First-principles data

Ti5Hg2C3 (space group R-3m), (01-12) surface by r²SCAN -> work function Φ 4.0 eV
ordered In0.75Ga0.25Sb (space group P-43m, no. 215) by r2SCAN+rVV10 -> enthalpy of formation -0.2 eV atom⁻¹
CaZnSi3O8 (space group P-1) by HSE -> enthalpy of formation -2.8 eV atom⁻¹
BiGeTe3 (space group R-3, no. 148) by vdW-DF-cx -> total magnetic moment per atom 0.0 μB per atom
Hg3TeS2 (space group Cc) by r²SCAN -> K_0 50 GPa
Zr2Ti3Os (space group R-3m), (01-15) surface by r²SCAN -> surface energy 2.1 J m⁻²
ZnHfN2 (space group P3m1, no. 156), carriers: electrons by full matrix elements in PBEsol, on HSE06's bands -> electron mobility calculated with full electron–phonon matrix elements 24 cm2/V·s
ordered Mg0.5Zn0.5SnAs2 (space group I-4, no. 82), vanadium atom occupying a tin lattice site by the study of a defect (r2SCAN+rVV10, against HSE06's band edges) -> formation energy of the defect with the Fermi level at mid-gap, under growth conditions that favour it 1.60 eV, defect formation energy E_f (most stable site, E_F at mid-gap, growth conditions favoring the defect) 1.60 eV
SrAl2 (space group Imma, no. 74) by r²SCAN -> shear modulus G 37 GPa, Young's modulus (Y) 87 GPa
CeCuAl (space group P-62m, no. 189) by r²SCAN -> largest atomic magnetic moment 0.91 μ_B, saturation magnetization 0.20 T, absolute DOS spin polarization at E_F 62 %, energy change from FM to the most stable non-FM ordering 5 meV per magnetic atom
Lu2WO6 (space group P2/c, no. 13) by the study of doping limits (r2SCAN, against HSE06's band edges) -> p-type doping limit above the VBM 1.50 eV
(0001)-oriented Li2CuP surface (space group P63/mmc, no. 194) by RPA, on RPBE's structures -> E_ads^RPA(CO) -0.19 eV
MgGeP2 (space group I-42d), (110) surface by the study of adsorption in HSE06+D4 (starting from r2SCAN's structures) -> ΔE_ads(CO) at the HSE06-D4 level -0.60 eV
Zr2Ni2GaSb (space group I-42d, no. 122) by r²SCAN -> mass density 7.55 g/cm³, energy above the lowest-energy combination of other phases -84 meV atom⁻¹, energy of cohesion 5.12 eV atom⁻¹
BaPtAuSn2 (space group P4/nmm, no. 129) by r²SCAN -> total magnetic moment per atom 0.0 μB per atom
Ca5Ni9As7 (space group P-6, no. 174) by r²SCAN -> total magnetic moment per atom 0.0 μB per atom
tistarite (Ti2O3) by r²SCAN -> V/N 10 Å3/atom; vs expt.: volume 10.53 Å³/atom (diffraction)
NiWO4 (space group P2/c, no. 13) by r2SCAN+U -> OH adsorption free energy 2.11 eV, OER overpotential 0.89 V, free energy change from *OH to *O 2.12 eV, absolute deviation of ΔG_O − ΔG_OH from 1.6 eV 0.52 eV
CaB2C2 (space group I4/mcm) by r²SCAN -> K_0 142 GPa
SmCuS2 (space group P21/c, no. 14) by r²SCAN -> mass density 5.97 g/cm³, energy above the lowest-energy combination of other phases -31 meV atom⁻¹
(001)-oriented Au7CdAl2 surface (space group I4/mmm, no. 139) by r²SCAN -> work function Φ 4.2 eV
(10-14)-oriented CaCdO2 surface (space group R-3m, no. 166) by the study of adsorption in HSE06 (starting from r2SCAN's structures) (remark: at this coverage) -> HSE06 ΔE_ads(H) 0.47 eV
orthorhombic-I ZrO2 by r²SCAN -> shear modulus G 112 GPa, Young's modulus (Y) 288 GPa; vs expt.: ZrO2 (baddeleyite, P21/c): shear modulus 97 GPa; ZrO2 (phase not stated): Young's modulus 190 GPa (298 K)
Fe4Ti2O9 (space group P1, no. 1) by r2SCAN+U -> largest atomic magnetic moment 3.89 μ_B, saturation magnetization 0.00 T, energy change from FM to the most stable non-FM ordering -125 meV per magnetic atom
BiMg2O4 (space group Fd-3m), no spin by r²SCAN -> enthalpy of formation -2.1 eV atom⁻¹
Ba3CuGa2 (space group C2/c, no. 15) by r²SCAN -> enthalpy of formation -0.3 eV atom⁻¹
MgNi7Sn8(BO3)16 (space group R-3, no. 148) by r2SCAN+U -> V/N 9 Å3/atom
(110)-oriented AuSi surface (space group Cmcm, no. 63) by RPBE -> energy of hydrogen adsorption with the revised Perdew–Burke–Ernzerhof (RPBE) functional 0.241 eV, adsorption energy of CO calculated with the RPBE functional -0.38 eV, RPBE adsorption energy of H relative to that of CO 0.62 eV
Ba4Cu (space group C2/m, no. 12) by r2SCAN+rVV10 -> enthalpy of formation 0.0 eV atom⁻¹
LuY15Ag16Se32 (space group P1, no. 1) by HSE -> V/N 25 Å3/atom
alpha-PbO2-type SnO2 (space group Pbcn, no. 60) by r2SCANh -> computed E_g^dir 3.09 eV, mass density 7.11 g/cm³, energy above the lowest-energy combination of other phases 17 meV atom⁻¹; vs expt.: SnO2 (Pbcn): band gap 3.74 eV (film, optical transmission); SnO2 (tetragonal, hexagonal or orthorhombic): density 6.95 g/cm³
Ba2Lu(BO3)2Cl (space group P21/m, no. 11) by r2SCAN+rVV10 -> shear modulus G 35 GPa, Young's modulus (Y) 93 GPa